* MnCoZrSi2 in I-4m2: r2SCAN (remark: doubtful) enthalpy of formation -0.66 eV per atom
* rhombohedral Pt<sub>2</sub>Cu<sub>2</sub>Mn in R-3m: WC (remark: not the ground state) calculated energy band gap 0.00 eV
* MnRu in Imma, on the lattice of VRu: optB86b-vdW calculated energy band gap 0.00 eV
* B2 ScCu: PET-OMAD-S (machine-learned potential) G<sub>H</sub> 40.73 GPa, isotropic Young's modulus in the Voigt–Reuss–Hill (VRH) scheme 106.2 GPa, single-crystal elastic constant C11 126.0 GPa, single-crystal elastic constant C12 72.51 GPa, single-crystal elastic constant C44 53.98 GPa, ν (Hill average) 0.304
* monoclinic CdSnAs<sub>2</sub> in Cm, on the lattice of HgSnAs2: PBEsol+D3 N(E) within ~0.2 eV of E<sub>F</sub> 0.192 states/eV per atom, average band velocity magnitude at E<sub>F</sub> 3.627 10⁵ m/s
* rhombohedral Ba<sub>3</sub>ZnO<sub>4</sub> in R-3c: MACE-MPA-0 (machine-learned potential) min. optical phonon freq. at Γ (imag. as negative) 52.68 cm-1
* monoclinic EuAuAg in C2/m: PBEsol net spin moment 2.33 μB per atom
* trigonal Y<sub>2</sub>O in P-3m1, on the lattice of Sc2O: SCAN+rVV10 N(E) within ~0.2 eV of E<sub>F</sub> 0.780 states/eV per atom, average band velocity magnitude at E<sub>F</sub> 2.591 10⁵ m/s
* monoclinic RuScCa2O6 in C2/m: MACE-MPA-0 (machine-learned potential) G<sub>H</sub> 62.70 GPa, isotropic Young's modulus in the Voigt–Reuss–Hill (VRH) scheme 165.1 GPa, ν (Hill average) 0.316, longitudinal wave velocity of the polycrystalline aggregate 7.334 km s⁻¹, polycrystalline transverse sound velocity 3.801 km s⁻¹, Debye temperature from elastic wave velocities 548.3 K
* Ag2VPO6 in C2/m: r2SCAN (remark: doubtful) harmonic average of the effective mass of holes over crystal directions 4.010 mₑ
* monoclinic CoPtIr<sub>2</sub>Ge<sub>2</sub>Si<sub>6</sub> in Pm, -3% biaxial strain in the (001) plane: HSE06 calculated energy band gap 0.00 eV
* orthorhombic Bi<sub>2</sub>Se<sub>3</sub> in Pnma, -1.5% uniaxial strain along [010]: GFN1-xTB (tight binding) (remark: doubtful: it relaxed to a cell whose proportions differ from the given one's by over 8%) atomic volume 25.0 Å3/atom; vs experiment: unstrained Bi2Se3 (Pnma): volume = 28.11 Å³/atom (diffraction)